scheelite-type CaMoO4 in I41/a, #88 by evGW0@r2SCAN => calculated direct band gap 6.100 eV [experiment: band gap = 4.5 eV (tetragonal scheelite, single crystal, optical absorption)]
Au7Ag2In2 in C2/m by LDA => calculated electronic band gap 0.00 eV
C2H3AgClN in P21/m, #11 by rev-vdW-DF2 => volume 13.5 Å³/atom
In4GaSb5 in I-4, #82 by PBEsol (remark: without LO-TO splitting) => ω_max(Γ) 200 cm-1
Nb3In in Pm-3n, +1.5% uniaxial strain along [110] by r2SCAN => density ρ 8.753 g cm⁻³, average nearest-neighbor distance 2.728 Å, shortest In–X distance (X in the first shell) 2.950 Å, maximum first-shell bond length around indium 2.982 Å, avg. transverse strain εT -0.796 %
RbCl3 in R-3m, #166 by r2SCAN => conduction-band effective mass 1.77 m₀
Cd2GeSiAs4 in I-42m, #121 by r2SCAN => heat of formation -0.09 eV per atom
MnNiGa4 in P4/mmm, #123, lattice parameters set to MnNiSi4 values by r2SCAN => average nearest-neighbor distance 2.311 Å, avg. NN distance at the Ga site (5 neighbors) 2.371 Å
GeHBr3 in P63, #173 by r2SCAN+D3(BJ) (remark: without LO-TO splitting) => ω_max(Γ) 2203 cm-1
WInO4 in P-3m1, #164, under biaxial strain of -1% in the (10-10) plane by PBEsol => volume 17.9 Å³/atom
MgCoAgIn in P-42m, #111 by PBEsol => net magnetization 0.18 μ_B/atom
Hf7AlC2N2 in Pmm2, #25, at p = 4 GPa by PBEsol => electronic DOS in a window of about ±0.4 eV centered on the Fermi energy 0.478 states/eV per atom
Nb3Cr5C4 in P4mm, #99, ferromagnetically ordered by LDA (remark: doubtful: it includes the strain energy of another functional's geometry) => heat of formation -0.25 eV per atom
CrCu5As in P4/mmm, #123 by PBEsol (remark: not the ground state) => density ρ 7.877 g cm⁻³, average nearest-neighbor distance 2.510 Å, lattice parameter a 3.648 Å, cell length c 7.045 Å, first-shell ⟨d⟩ at the Cu site 2.569 Å
ZrFe2Ge in Fm-3m, #225 by PBEsol => Voigt–Reuss–Hill shear modulus 105.4 GPa, polycrystalline Young's modulus (Hill) 270.8 GPa, elastic tensor component C11 365.0 GPa, elastic tensor component C12 131.9 GPa, elastic tensor component C44 98.55 GPa, Poisson's ratio νH in the Hill approximation 0.285
Cu2CdGeTe4 in P1, #1 by r2SCAN => density ρ 5.892 g cm⁻³, average nearest-neighbor distance 2.593 Å, lattice parameter a 7.467 Å, cell parameter along the b axis 7.522 Å, cell length c 8.719 Å [experiment: Cu2CdGeTe4 (stannite, I-42m): density = 6.12 g/cm³ (300 K, X-ray)]